## ordered Si0.75Ge0.25O2 (space group Cc, #9)
r2SCAN results
density: 3.305 g/cm³
mean distance to the nearest neighbour: 1.621 Å
lattice constant a: 7.235 Å
lattice constant b: 12.64 Å
lattice constant c: 7.204 Å
β of the conventional cell: 119.6 °

## Ca2 Cl3 O2 (space group C2/m, #12), -3% uniaxial deformation along [100], cell otherwise fixed
HSE06 results
density of states within about 0.2 eV of the Fermi level: 0.302 states/eV per atom

## ordered In0.25Al0.75P0.5As0.5 (space group Cm, #8)
r2SCAN results
energy of formation: -0.60 eV per atom

## Ag1 Li1 Na1 Sb1 (space group P63mc, #186), under biaxial strain of -1% in the (0001) plane
PET-OMat-S (machine-learned potential) results
lowest optical phonon at the zone centre (negative if imaginary): 41.20 cm⁻¹

## Ca1 Ge1 O2 S1 (space group P4mm, #99)
HSE06 results
remark: doubtful: it includes the strain energy of another functional's geometry
energy of formation: -1.89 eV per atom

## Ti2CN4 (space group P-3m1)
r2SCAN results
volume: 10.5 Å³ per atom

## Ta1 W3 (space group P4/nmm, #129)
optB86b-vdW results
volume: 16.3 Å³ per atom

## ordered In0.5Al0.5N (space group R3m, #160), biaxially strained by +1.6% in the (10-10) plane, cell otherwise fixed
HSE06 results
computed smallest direct gap: 1.742 eV
measured: In0.5Al0.5N (alloy, wurtzite, P63mc): optical gap 2.56 eV (film, sputtered on sapphire, degenerate n-type 10^20-10^21 cm-3, Burstein-Moss shifted)

## Ni3 Pd1 Si4 (space group Amm2, #38), under biaxial strain of -2% in the (100) plane
PBEsol results
resistivity at 300 K: 12.0 μΩ cm

## ordered Mg0.5Cd0.25Zn0.25Se (space group R3m, #160)
rVV10 results
energy of formation: -0.82 eV per atom

## ordered Hg0.25Mg0.75Te0.75Se0.25 (space group Pm, #6)
r2SCAN results
energy of formation: -0.90 eV per atom

## ordered Si1.5Ge0.5C (space group I-4m2, #119), under biaxial strain of +3% in the (100) plane
PET-MAD-S 1.6 (machine-learned potential) results
volume: 13.6 Å³ per atom

## As1 In2 N1 (space group P4/mmm, #123), P = 2 GPa
r2SCAN results
lattice constant a: 3.700 Å
lattice constant c: 5.196 Å
density: 7.438 g/cm³
mean distance to the nearest neighbour: 2.598 Å
shortest distance from In to its first shell of neighbours: 2.598 Å
longest distance from In to its first shell of neighbours: 2.616 Å

## Ag2 Au1 Ca6 Mg3 (space group Cmmm, #65)
r2SCAN results
volume: 27.7 Å³ per atom

## Ga7P2As2Sb3 (space group I-4m2)
LC-ωPBE+SOC results
computed band gap: 4.82 eV

## RbSnP (space group R3m)
HSE12 results
computed smallest direct gap: 1.698 eV
hole mass (harmonic mean over directions): 0.348 m_e

## Al2 Cd1 S4 (space group P-42m, #111)
PBEsol results
static permittivity: 8.3

## MgZn7S6O2 (space group P3m1)
r2SCAN results
energy of formation: -1.20 eV per atom

## Nb2 Si1 (space group I4/mcm, #140)
PBEsol results
lowest optical phonon at the zone centre (negative if imaginary): 139.4 cm⁻¹

## tetradymite Bi2Te2S, -3% axial strain in the [11-20] direction
rev-vdW-DF2 results
computed band gap: 0.40 eV
measured: unstrained Bi2Te2S (R-3m): band gap 0.22 eV (polycrystal, from the Seebeck coefficient against temperature)

## HfNbMn2 (space group P4/mmm)
PET-OMat-S (machine-learned potential) results
elastic constant C44: 46.07 GPa
Poisson's ratio (Hill average): 0.329
longitudinal speed of sound in a polycrystal: 4.960 km/s
transverse speed of sound in a polycrystal: 2.507 km/s
elastic Debye temperature: 338.7 K

## AlBN2 (space group P-4m2)
LDA results
computed band gap: 2.56 eV

## Nb2O5 (space group P21/m)
rVV10 results
energy of formation: -2.80 eV per atom
measured: Nb2O5 (phase not stated): formation enthalpy -455.2 kcal/mol, or -2.82 eV/atom (298 K, combustion calorimetry)

## Al6 Ca1 Pd1 (space group P4/mmm, #123)
PBEsol results
elastic constant C33: 124.0 GPa
elastic constant C44: 42.73 GPa
Poisson's ratio (Hill average): 0.295
longitudinal speed of sound in a polycrystal: 6.230 km/s
transverse speed of sound in a polycrystal: 3.357 km/s
elastic Debye temperature: 417.6 K